Simulation summary

Crystal & Space group & Case & Theory & Remark & Result & expt. \\
\hline
Zr3SeS & Cmcm & - & r2SCAN+rVV10 & doubtful: it includes the strain energy of another functional's geometry & mixing energy relative to Zr3Se2 and Zr3S2 in the I4/mmm structure 16.01 meV atom⁻¹ & - \\
Ti2Pd & Fmmm & - & HSEsol & - & DOS within ~0.4 eV of E_F 0.504 states/eV per atom & - \\
NiCu4 & I4/m & - & r2SCAN+rVV10 & - & volume 11.0 Å^3/atom & - \\
VCrRbCl6 & P312 & (11-20) surface plane, 6.2 Å thick film & HSE06 & - & largest local magnetic moment (spin contribution) 3.524 Bohr magnetons & - \\
Ga3In4As3Sb4 & P1 & cadmium substituting for indium (site 1 of 4), 1 out of 8 & r2SCAN+rVV10 & doubtful & energy of substitution 0.55 eV & - \\
ScCuO2 & - & (11-20) film, about 10 Å thick, with In for the outermost Sc & HSEsol & - & CBM depth below vacuum 3.06 eV & - \\
beta-TaLi3O4 & - & selenium substituting for oxygen (site 4 of 4), 1 out of 16 & B1WC & - & computed widest DOS gap near the Fermi level E_F 3.774 eV; computed electronic gap between occupied and empty levels 3.774 eV & undoped TaLi3O4 (C2/c): smallest direct gap 4.85 eV (diffuse reflectance) \\
Ti5HfN5 & C2/m & zirconium substituting for hafnium, 1 out of 4 & HSE06 & doubtful: it includes the strain energy of another functional's geometry & energy of substitution 0.07 eV & - \\
modified-fluorite RuO2 & - & silicon substituting for ruthenium, 1 out of 8 & HSE06 & - & energy of substitution -3.03 eV & - \\
ordered Bi2Te1.5S1.5 & Pmn21 & - & rev-vdW-DF2 & - & formation energy -0.28 eV/atom & - \\
WB2 & R-3m & titanium substituting for tungsten, 12.5% Ti-doped & BLYP & - & DOS within ~0.4 eV of E_F 0.271 states/eV per atom & - \\
Zn2PdCo & P4/mmm & (110) surface plane, 6.2 Å thick film & PBEsol & - & DOS within ~0.2 eV of E_F 1.023 states/eV per atom; spin polarization ratio near the Fermi energy -65.54 %; largest local magnetic moment (spin contribution) 1.236 Bohr magnetons & - \\
Cu2GaAlTe4 & I-4 & Ge substituting for Ga, 1 in 4 & r²SCAN & - & cell parameter a 6.057 Å; c-axis lattice parameter 12.04 Å; doped-site bond distance d_avg, averaged over the 4 nearest neighbours 2.760 Å; ΔV/V (per-atom volumes) 0.858 % & - \\
Cu2Au5 & C2/c & (001) surface plane, 3.6 Å thick film & r²SCAN & - & γ_surf 1.21 J/m^2 & - \\
YScRhPt & P4mm & (110) surface, 9.4 Å film & PBEsol & - & γ_surf 1.32 J/m^2 & - \\
La2BiTe & R-3m & (11-20) surface, 6.9 Å film & HSE06 & - & computed E_g 0.00 eV & - \\